Computed values

Compound, Symmetry, System, Theory, Remark, Result, expt.
In4Al2PN5, P3m1, -, r²SCAN, without LO-TO splitting, highest zone-center phonon 728 cm-1, -
MgZn2As2, "P-3m1, trigonal", -, r²SCAN, -, lowest optical phonon at the zone centre (negative if imaginary) 75.03 cm⁻¹; lattice thermal conductivity along the c axis at 300 K 2.034 W/(m K), -
chalcopyrite AgGaTe2, -, -, PET-OMAD-S (machine-learned potential), -, volume 30.0 Å³/atom, volume 29.51 Å³/atom (diffraction)
SiGe2P3, "P-1, triclinic", -, r²SCAN+D3(BJ), -, density 3.471 g/cm³; mean distance to the nearest neighbour 2.282 Å; lattice constant a 6.209 Å; lattice constant b 6.209 Å; lattice constant c 7.906 Å; mean distance from Si to its 4 nearest neighbours 2.288 Å, -
ordered Cs0.5K0.5MgSb0.25As0.75, "I4mm, tetragonal", -, HSE06, -, calculated band gap 1.59 eV, -
SrPtAs2, P2/m, -, r²SCAN, without LO-TO splitting, highest zone-center phonon 230 cm-1, -
Si7C, "Pmm2, orthorhombic", "ε_[010] = +2.4%, uniaxial", Tersoff (force field), -, volume 17.2 Å³/atom, -
cubic Cu3N, -, +2.25% biaxial strain parallel to (001), PET-OMat-S (machine-learned potential), -, "energy relative to the unstrained cell 11.24 meV/atom; mean in-plane stress, positive in tension 5.443 GPa", -
In2SMoO8, "Cmmm, orthorhombic", -, HSE06, -, electron effective mass 0.83 m_e, -
Cu2O, "Cmcm, orthorhombic", -, HSEsol, -, calculated smallest direct gap 2.379 eV, Cu2O (Pn-3m): band gap 2.1 eV (298 K)
LaZrPd2Sb2, P-3m1, -, HSE06, -, density of states within about 0.2 eV of the Fermi level 0.374 states/eV per atom, -
SrPb4Se2S3, "Immm, orthorhombic", -, vdW-DF2, -, calculated smallest direct gap 1.150 eV, -